Computed values

N12-SX run on cubic Ba2AlNbO6 (Fm-3m) finished: average volume per atom = 12.6 Å³ per atom
HSE06 hybrid DFT run on orthorhombic La3In2 (Immm) finished: average volume per atom = 32.4 Å³ per atom
N12 run on tetragonal CsRbK2OI2 (I4mm) finished: average volume per atom = 39.4 Å³ per atom
rVV10 run on SnO2 (Ibam), at 6 GPa finished: average volume per atom = 13.4 Å³ per atom; vs experiment: SnO2 (P42/mnm) at ambient pressure: volume = 11.91 Å³/atom (diffraction)